DFT results

With MACE-MPA-0 (machine-learned potential), we obtain for In₂PN (space group P-4m2) an atomic volume of 20.5 Å3/atom.
With SCC-DFTB (tight binding), we obtain for the (0001) surface of silver (Ag) (space group R-3m) (4.7 Å thick layer) a density of states within about 0.2 eV of the Fermi energy of 0.346 states/eV per atom.
Calculations on the (0001) surface of GaAlO3 (space group R-3) (4.5 Å film) with PBE+D3 (remark: doubtful: it includes the strain energy of another functional's geometry) yield a surface energy per unit area of 1.73 J/m².
Calculations on Ge substituting for Al (site 2 of 2) in InGaAl2N4 (space group Pm) (12.5% Ge) with DFT-PBEsol yield an a-axis lattice constant of 5.278 angstrom, a b of 3.225 angstrom, a cell length c of 5.631 angstrom, a doped-site bond distance d_avg, averaged over the 4 nearest neighbours of 1.912 angstrom and a lattice volume change on a per-atom basis of 1.329 %.
Calculations on Sb8Se5STe6 (space group P1) with DFT (LDA) (remark: doubtful: the gap is so narrow that the bands may be crossed or inverted) yield a theoretical VBM–CBM gap of 0.14 eV.
Measurements on InSe (R3m) find a work function of 4.5 eV ((001) face, XPS secondary-electron cutoff). With WC, we obtain for the (010) surface of indium monoselenide (InSe) (space group Pnnm) (22.1 Å thick layer) a workfunction of 4.28 eV.
Calculations on NaLiCa2H2Si2O8 (space group P1) with DFT-PBEsol yield a ΔEf of -2.55 eV per atom.
With DFT (LDA), we obtain for a sheet of MoSeTe (space group Cm) (1 layer) a harmonic mean of the directional hole effective masses of 0.807 m_e.
Calculations on the TiSiC₂ (11-20) surface (space group P3m1) (9.7 Å thick layer) with MS2 (remark: doubtful: it includes the strain energy of another functional's geometry) yield a surface energy per unit area of 2.00 J/m².
Calculations on the TiTaSiGe (010) surface (space group Cm) (3.6 Å thick layer) with DFT-PBE yield a surface energy per unit area of 1.71 J/m².
Calculations on a (110) thin film of gold (Au) (approximately 13 Å thick, with Pt on the outermost Au sites) with DFT (LDA) yield a theoretical VBM–CBM gap of 0.00 eV.
Calculations on a neutral missing Ni atom in PtNi₂ (space group P-3m1) (cell size N_atoms = 27) with DFT-PBE yield a density of states within about 0.4 eV of the Fermi energy of 1.445 states/eV per atom, a spin polarization around the Fermi energy of -62.63 %, a net magnetic moment of the simulation cell (spin only) of 14.28 Bohr magnetons and a maximum spin magnetic moment on a single atom of 0.811 Bohr magnetons.
With RPBE+D3, we obtain for the wurtzite magnesium selenide (10-10) surface (space group P6₃mc) (11.0 Å thick layer) (remark: doubtful: it includes the strain energy of another functional's geometry) a surface energy per unit area of 0.59 J/m².
With DFT-PBEsol, we obtain for K₄AgAuP₂ (space group C2/m) a B0 of 26 GPa.
With PBE+D3(BJ), we obtain for the wurtzite aluminum nitride (10-10) surface (13.5 Å thick layer) (remark: doubtful: it includes the strain energy of another functional's geometry) a surface energy per unit area of 2.73 J/m².
Calculations on the ordered Zr₀.₅Ti₀.₅Si₂ (010) surface (space group Pmmn) (3.6 Å thick layer) with DFT-PBEsol (remark: doubtful) yield a density of states within about 0.2 eV of the Fermi energy of 0.432 states/eV per atom.